Mn3Cu [Pmmn], -2.25% uniaxial strain along [001], other dimensions held | GGA-PBEsol (remark: doubtful) | density of states within about 0.2 eV of the Fermi energy 1.050 states/eV per atom | electron spin polarization in an energy window around E_F 10.52 % | maximum local spin moment 0.596 μ_B | total energy per atom referenced to zero strain 13.33 meV per atom | uniaxial tensile stress (negative in compression) -12.04 GPa
SnSi4Ge4C [Cm], +1.5% biaxial strain in the (100) plane | r2SCANh+SOC | total energy per atom referenced to zero strain 5.398 meV per atom | average of the two in-plane principal stresses (tension taken as positive) 2.855 GPa
barium strontium mercury antimonide (BaSrHg2Sb2) [P-3m1], under an applied pressure of 4 GPa | r²SCAN | V/N 29.2 Å³ per atom
chromium(III) chloride [Pm-3m] | GGA-PBEsol | ρ 3.494 g cm⁻³ | average nearest-neighbor distance ⟨d_NN⟩ 2.985 Å | unit-cell edge length a 4.222 Å | mean distance between the chlorine site and the 12 closest atoms 2.985 Å [observed: CrCl3 (hexagonal): density = 2.87 g/cm³ (298 K)]
hafnium cobalt nickel germanide (Hf4CoNi3Ge4) [I-42m], -1% biaxial strain parallel to (001) | r²SCAN | unit-cell edge length a 5.306 Å | c 12.83 Å | ρ 11.40 g cm⁻³ | average nearest-neighbor distance ⟨d_NN⟩ 2.518 Å | shortest Co nearest-neighbour distance 2.426 Å | maximum first-shell Co–neighbour separation r_max 2.808 Å
yttrium cobalt nickel silicide (Y2CoNi4Si3) [P-4m2], under an applied pressure of 4 GPa | TASK | density of states within about 0.2 eV of the Fermi energy 0.546 states/eV per atom | electron spin polarization in an energy window around E_F -18.31 % | maximum local spin moment 1.985 μ_B
Na2ScAsSe2S2 [P2/m] | PET-MAD-S 1.6 (machine-learned potential) | bulk modulus B_0 49 GPa
α-beryllium iodide [Ibam] | LDA | effective mass of electrons 0.42 m_e
sodium mercury gallium oxide (NaHg2GaO4) [I-42m] | GGA-PBEsol (remark: doubtful) | c 8.886 Å
Hf8NiCu3 [P4/mmm] | HSE (remark: doubtful: it includes the strain energy of another functional's geometry) | E_form -0.17 eV/atom
Sr2YTaO6 [P21/c], at 8 GPa | GGA-PBEsol | effective mass of electrons 0.74 m_e
C46H54Si2 [P-1], at 2 GPa | vdW-DF-C09 (remark: doubtful) | hole effective mass m_h* harmonically averaged over directions 2.370 m_e
neptunium disilicide [C2/c], +1.5% biaxial strain parallel to (001) | r²SCAN | density of states within about 0.4 eV of the Fermi energy 0.710 states/eV per atom | maximum local spin moment 3.697 μ_B
IrNi5CuAg intermetallic [Immm] | MACE-MPA-0 (machine-learned potential) | polycrystalline shear modulus in the Voigt-Reuss-Hill approximation 81.67 GPa | Young's modulus (Voigt–Reuss–Hill average) 214.4 GPa | ν (Hill average) 0.313 | polycrystalline longitudinal sound velocity 5.219 km s⁻¹ | polycrystalline transverse sound velocity 2.724 km s⁻¹ | Debye temperature from elastic constants 392.1 K
Cd2Sn2Se3Te [Amm2] | r2SCAN+rVV10 | V/N 26.5 Å³ per atom
scandium germanide (Sc5Ge3) [P6_3/mcm], uniaxially strained by +2.4% along [1-100] | MS1 | density of states within about 0.4 eV of the Fermi energy 0.585 states/eV per atom
ZrSe3 [Cmcm] | rev-vdW-DF2 | V/N 24.1 Å³ per atom [observed: ZrSe3 (P21/m): volume = 23.89 Å³/atom (diffraction)]
CdClI [P2_1/m], uniaxially strained by +3.6% along [001] | LDA (remark: doubtful: it relaxed to a cell whose proportions differ from the given one's by over 8%) | total energy per atom referenced to zero strain 4.870 meV per atom | uniaxial tensile stress (negative in compression) 1.613 GPa
TlSe-type GaInSe2, +3.6% biaxial strain parallel to (001), zero out-of-plane strain | HSEsol+SOC | calculated bandgap energy 0.19 eV
Br2Cl2NaTl [Cm] | LDA (remark: doubtful) | hole effective mass m_h* harmonically averaged over directions 1.697 m_e
BaPtSi [P213] | LAK | density of states within about 0.4 eV of the Fermi energy 0.266 states/eV per atom
AsO6SbSr [P312], [1-100], [0001] shear strain component = +4.5% | HSE | strong-absorption onset (α = 10 μm⁻¹) 5.901 eV | 589 nm reflectivity 7.961 % | index of refraction at 589 nm 1.786 | imaginary part of the refractive index at 589 nm 0.000 | index of refraction at 193 nm 2.150 | imaginary part of the refractive index at 193 nm 0.305
Ag2Al2STe3 [Pc], P1 chemical order, 42% hetero-pairs | LDA | hole effective mass m_h* harmonically averaged over directions 0.293 m_e
hafnium lead selenide (Hf5PbSe8) [C2/m], +2% biaxial strain parallel to (100) | r2SCAN+rVV10 | maximum first-shell Se–neighbour separation r_max 3.089 Å | out-of-plane strain normal to (100) -1.597 %
Pt2Cu2Mn [R-3m] | GGA-PBEsol (remark: not the ground state) | lowest optical phonon frequency at Γ (imaginary shown as negative) 47.24 1/cm
Ba2UP2O10 [C2/m] | DD-PBE0 | calculated min. direct gap 6.258 eV
CSi4Sn3 [Pmm2], +2% biaxial strain parallel to (001) | HSE | density of states within about 0.2 eV of the Fermi energy 0.042 states/eV per atom
ScMnIr4 [F-43m] | SevenNet-0 (machine-learned potential) (remark: not the ground state) | polycrystalline shear modulus in the Voigt-Reuss-Hill approximation 53.04 GPa | Young's modulus (Voigt–Reuss–Hill average) 147.6 GPa | elastic stiffness coefficient c11 263.4 GPa | elastic stiffness coefficient c12 206.8 GPa | elastic stiffness coefficient c44 80.60 GPa | ν (Hill average) 0.391
As2Ga2InP [Imm2] | PET-OMAD-S (machine-learned potential) | E_form -0.29 eV/atom
lanthanum indium selenide (La4In5Se13) [Pbam], using the La4In5S13 cell parameters | r²SCAN | density of states within about 0.4 eV of the Fermi energy 0.149 states/eV per atom | polycrystalline shear modulus in the Voigt-Reuss-Hill approximation 27.29 GPa | Young's modulus (Voigt–Reuss–Hill average) 75.26 GPa | ν (Hill average) 0.379 | polycrystalline longitudinal sound velocity 4.521 km s⁻¹ | polycrystalline transverse sound velocity 1.996 km s⁻¹
orthorhombic PdSn, uniaxially strained by -1.6% along [010] | r²SCAN | maximum first-shell Sn–neighbour separation r_max 2.824 Å | average lateral strain 0.750 %
BrCa2MnO3 [P4/nmm] | rVV10 (remark: not the ground state) | elastic stiffness coefficient c13 31.18 GPa | elastic stiffness coefficient c33 51.26 GPa | elastic stiffness coefficient c44 26.47 GPa | maximum local spin moment 3.229 μ_B | ν (Hill average) 0.252